Simulation summary

## Cs2MoOF5, (100) film, about 10 Å thick ({110} on the underlying cubic axes), with Br for the outermost F
HSE12 results
calculated band gap: 3.04 eV

## Sc2BiSbTe6 (Pm)
r²SCAN+rVV10 results
hole mass (harmonic mean over directions): 0.722 m_e

## Ta2RuAl3 (P6_3/mmc), neutral missing Ru atom, 36 atoms per supercell
r2SCAN meta-GGA results
density of states within about 0.4 eV of the Fermi level: 0.610 states/eV per atom

## Cu3AsS4 (P-43m), Sb substitutional on S, sublattice concentration 1/16
HSE06 hybrid DFT results
density of states within about 0.4 eV of the Fermi level: 0.196 states/eV per atom

## Pt6NiZn2 (Fmmm)
DFT (PBEsol) results
volume: 14.0 Å³/atom

## InSbTe2, S substitutional on Te (5-fold site) in a sheet, sublattice concentration 1/16
DFT (PBEsol) results
work function: 4.02 eV

## ZnTe (P6422), Cr substituting for Zn, 1 in 12
HSE06 hybrid DFT results
calculated widest gap near the Fermi level: 0.808 eV
calculated gap between filled and empty levels: 0.808 eV
net spin moment of the cell: 4 μB
largest spin moment on one atom: 3.864 μB
experiment: undoped ZnTe (F-43m): band gap = 2.26 eV

## RhSn2 (Fm-3m), (111) surface, 10.9 Å film
HSE06 hybrid DFT results
work function: 4.50 eV

## LiNbO3-type lithium tantalate, Ge substitutional on Li, sublattice concentration 1/8
DFT (PBEsol) results
calculated widest gap near the Fermi level: 2.184 eV
calculated gap between filled and empty levels: 0.000 eV
experiment: undoped LiTaO3 (R3c): band gap = 4.8 eV (powder, UV-vis diffuse reflectance)

## Zn2SnAs3 (Cc), (010) surface, 18.3 Å film
HISS results
density of states within about 0.2 eV of the Fermi level: 0.370 states/eV per atom

## NbFeNi2 (I4/mmm), (100) surface, 3.6 Å film
r2SCAN meta-GGA results
remark: doubtful: it includes the strain energy of another functional's geometry
surface energy: 2.57 J/m2

## WTi2VC4 (R3m)
HSE06 hybrid DFT results
remark: doubtful: it includes the strain energy of another functional's geometry
formation energy: -0.62 eV/atom

## Th5Pb4 (P6_3/mcm), Cd substitutional on Pb (8-fold site), sublattice concentration 1/16
DFT (PBEsol) results
density of states within about 0.4 eV of the Fermi level: 0.906 states/eV per atom

## (11-20) Pb4SnS5 surface (R-3m), 8.3 Å thick film
DFT (PBEsol) results
electron affinity: 3.39 eV

## (100) Ca2CdSbBi surface (Cmc2_1), 9.3 Å thick film
r2SCAN meta-GGA results
electron affinity: 3.40 eV

## Cs2Hg2Br2ICl3 (Pm)
HSE12 results
calculated band gap: 3.59 eV

## HfMnPd14 (P4/mmm), neutral missing Pd atom (site 1 of 5), 32 atoms per supercell
r2SCAN meta-GGA results
remark: doubtful: the average over energy may be far from the value at the Fermi level itself, and can even change the other way
density of states within about 0.4 eV of the Fermi level: 0.926 states/eV per atom

## B2 CoAl (Pm-3m), Si substituting for Al, 1 in 16
OFR2 results
density of states within about 0.4 eV of the Fermi level: 0.554 states/eV per atom

## (11-20) MgPb2Sn2S5 surface (R3m), 4.0 Å thick film
HSE06 hybrid DFT results
ionization potential: 5.32 eV

## CaMgP2Se6, 2D slab
r²SCAN-L results
electron affinity: 3.95 eV

## (110) V2Mn3Al surface (P4/mmm), 8.1 Å thick film
DFT (PBEsol) results
remark: doubtful
magnetic moment: 0.48 μB/atom

## SrPO3F (P21/c), (001) surface, 3.4 Å film
r²SCAN+D3(BJ)-ATM results
electron affinity: 1.38 eV

## (100) AuAg2Sn surface (I-4m2), 8.6 Å thick film
r2SCAN meta-GGA results
surface energy: 0.75 J/m2

## Ba3Pd7In2 (C2/m), Pb substitutional on In, sublattice concentration 1/6
AM05 results
density of states within about 0.4 eV of the Fermi level: 0.422 states/eV per atom

## Nb2Ir2GaBi (Fdd2), Ru substitutional on Ir, sublattice concentration 1/8
r2SCAN meta-GGA results
lattice constant a: 8.739 Å
lattice constant b: 8.732 Å
lattice constant c: 12.28 Å
mean distance from the doped site to its 8 nearest neighbours: 2.650 Å
change in volume per atom: -0.158 %

## (10-10) SrPdIn surface (P-62m), 6.5 Å thick film
HSE06 hybrid DFT results
remark: doubtful
density of states within about 0.2 eV of the Fermi level: 0.335 states/eV per atom

## delta-AuSn, Pt substitutional on Au, sublattice concentration 1/16
SevenNet-l3i5 (machine-learned potential) results
substitution energy: -0.80 eV

## HfSeTe (Cm), I substitutional on Te (site 4 of 5), sublattice concentration 1/10
HSE06+D3(BJ) results
substitution energy: -0.42 eV

## SrCuW2O8 (P-1), La substitutional on Sr, sublattice concentration 1/4
DFT (PBEsol) results
largest spin moment on one atom: 0.515 μB

## ordered MnP0.25As0.75 (Pm)
HSE12s results
calculated band gap: 0.00 eV

## AgCN4H4 (P-1), neutral H self-interstitial, 40 atoms per supercell, pure elements as reference
HSE06+D3(BJ) results
remark: doubtful: it includes the strain energy of another functional's geometry
formation energy: 1.05 eV

## PtPdSe3S (Cm)
r²SCAN+D3(BJ) results
formation energy: -0.36 eV/atom